First-principles data

r²SCAN run on KTl2InF4 in Pm, no. 6 finished: crystal density = 6.258 g cm⁻³, mean nearest-neighbour distance = 2.378 Å, cell length a = 5.654 Å, b-axis lattice constant = 4.966 Å, cell parameter along the c axis = 6.062 Å, angle between the a and c axes of the conventional cell = 95.33 °
r²SCAN run on Mg4Si3GeN8 in P1, no. 1 finished: crystal density = 3.495 g cm⁻³, mean nearest-neighbour distance = 1.830 Å, cell length a = 5.029 Å, b-axis lattice constant = 5.327 Å, cell parameter along the c axis = 6.493 Å, average nearest-neighbor distance around Si (CN = 4) = 1.751 Å
GGA-PBEsol run on La4Rh4AgAu in C2/m finished: crystal density = 9.368 g cm⁻³, mean nearest-neighbour distance = 2.765 Å, cell length a = 7.936 Å, b-axis lattice constant = 7.705 Å, cell parameter along the c axis = 7.630 Å, angle between the a and c axes of the conventional cell = 104.9 °
HSE run on K3YV2O8 in P-3m1 finished: crystal density = 3.129 g cm⁻³, mean nearest-neighbour distance = 1.951 Å, cell length a = 5.930 Å, cell parameter along the c axis = 7.598 Å, ⟨dNN⟩ (Y site, 6-fold coordination) = 2.247 Å; vs lab value: a = 5.889, c = 7.63 Å (293 K, diffraction)
r²SCAN run on Cs2LaBiTe4 in P2/m, no. 10 finished: crystal density = 5.452 g cm⁻³, mean nearest-neighbour distance = 3.367 Å, cell length a = 8.158 Å, b-axis lattice constant = 4.704 Å, cell parameter along the c axis = 9.327 Å, angle between the a and c axes of the conventional cell = 106.9 °
r²SCAN run on Y2ScAlN4 in R3m, no. 160 finished: crystal density = 5.187 g cm⁻³, mean nearest-neighbour distance = 2.282 Å, cell length a = 3.267 Å, cell parameter along the c axis = 31.76 Å, ⟨dNN⟩ (Al site, 6-fold coordination) = 2.190 Å
r²SCAN run on TiNbGe in P4/nmm finished: crystal density = 7.228 g cm⁻³, mean nearest-neighbour distance = 2.647 Å, cell length a = 3.648 Å, cell parameter along the c axis = 7.367 Å, minimum distance from Nb to any other atom = 2.694 Å
r²SCAN run on Cs3Ag3Sb2 in R-3m, no. 166 finished: crystal density = 5.310 g cm⁻³, mean nearest-neighbour distance = 3.190 Å, cell length a = 6.712 Å, cell parameter along the c axis = 23.23 Å, ⟨dNN⟩ (Sb site, 3-fold coordination) = 2.706 Å
GGA-PBEsol run on CsKRb2Te2 in P-3m1, no. 164 finished: crystal density = 3.986 g cm⁻³, mean nearest-neighbour distance = 3.640 Å, cell length a = 6.031 Å, cell parameter along the c axis = 7.911 Å, ⟨dNN⟩ (Rb site, 7-fold coordination) = 3.738 Å
r²SCAN run on strontiofluorite (SrF2), Pnma starting geometry finished: crystal density = 4.284 g cm⁻³, mean nearest-neighbour distance = 2.510 Å, cell length a = 5.797 Å, minimum distance from Sr to any other atom = 2.510 Å; vs lab value: density 4.24 g/cm³ (fluorite), a = 5.8 Å
HSE run on CaY2F8 in C2/m finished: crystal density = 3.527 g cm⁻³, mean nearest-neighbour distance = 2.187 Å, cell length a = 9.409 Å, b-axis lattice constant = 6.976 Å, cell parameter along the c axis = 5.484 Å, angle between the a and c axes of the conventional cell = 104.7 °
r²SCAN run on VSb2 in I4/mcm, no. 140 finished: crystal density = 8.132 g cm⁻³, mean nearest-neighbour distance = 2.826 Å, cell length a = 6.567 Å, cell parameter along the c axis = 5.577 Å, ⟨dNN⟩ (V site, 10-fold coordination) = 2.834 Å; vs lab value: a = 6.555, c = 5.635 Å (CuAl2 type)
r²SCAN run on K2YBiSe3S in Pm, no. 6 finished: crystal density = 4.611 g cm⁻³, mean nearest-neighbour distance = 2.955 Å, cell length a = 7.324 Å, b-axis lattice constant = 4.193 Å, cell parameter along the c axis = 7.936 Å, angle between the a and c axes of the conventional cell = 107.6 °
r²SCAN run on Pb5Sn3 in R3m finished: crystal density = 7.307 g cm⁻³, mean nearest-neighbour distance = 2.929 Å, cell length a = 4.815 Å, cell parameter along the c axis = 47.26 Å, ⟨dNN⟩ (Pb site, 4-fold coordination) = 2.960 Å
r²SCAN run on Ba3SrAsSbBr2 in Pm, no. 6 finished: crystal density = 4.494 g cm⁻³, mean nearest-neighbour distance = 3.288 Å, cell length a = 8.234 Å, b-axis lattice constant = 4.851 Å, cell parameter along the c axis = 8.398 Å, angle between the a and c axes of the conventional cell = 109.4 °
r²SCAN run on TiNbVBi in I4/mmm, no. 139 finished: crystal density = 9.155 g cm⁻³, mean nearest-neighbour distance = 2.794 Å, cell length a = 4.928 Å, cell parameter along the c axis = 11.97 Å, average nearest-neighbor distance around Ti (CN = 14) = 3.070 Å, average nearest-neighbor distance around Nb (CN = 14) = 3.073 Å